Computed values

Within MACE-MPA-0 (machine-learned potential), SrPb5Te6 (C2/m) (-1.5% biaxial strain in the (001) plane) is found to have an energy relative to the unstrained cell of 2.633 meV/atom and a mean in-plane stress, positive in tension of -0.788 GPa. Within r2SCAN+D3(BJ), C22H24O4 (P-1) (remark: without LO-TO splitting) is found to have a highest zone-center phonon frequency of 3220 cm-1. Within DFT (LDA), TiMnAs (P-62m) (all spins aligned parallel) (remark: doubtful: the average over energy may be far from the value at the Fermi level itself, and can even change the other way) is found to have a density of states within about 0.2 eV of the Fermi level of 0.726 states/eV per atom. Zr2WTi2C5 (R-3m) was studied in DFT-PBEsol, where its density of states within about 0.4 eV of the Fermi level equals 0.258 states/eV per atom. Within DFT (LDA), C18H10F6 (P-1) (external pressure of 6 GPa) is found to have a volume of 7.7 Å³/atom. Experiment gives C18H10F6 (P-1) at ambient pressure a volume of 10.45 Å³/atom (183 K, diffraction). CrFeIr2 (Pmmm) (+3% biaxial strain in (001), no Poisson relaxation) was studied in DFT (LDA), where its density of states within about 0.2 eV of the Fermi level equals 1.135 states/eV per atom, its mean Fermi velocity equals 3.258 10⁵ m/s, its spin polarisation near the Fermi level equals 4.72 %, its largest spin moment on one atom equals 2.105 μB, its magnetocrystalline anisotropy (positive for an easy axis) equals -0.269 meV/atom and its magnetocrystalline anisotropy per volume (positive for an easy axis) equals -3.303 MJ/m³. C5H12O4 (I-4) (at 2 GPa) was studied in DFT (LDA), where its mean electron effective mass equals 0.83 m_e. Ni3Ir4 (I4/mmm) was studied in DFT-PBEsol, where its volume equals 12.6 Å³/atom.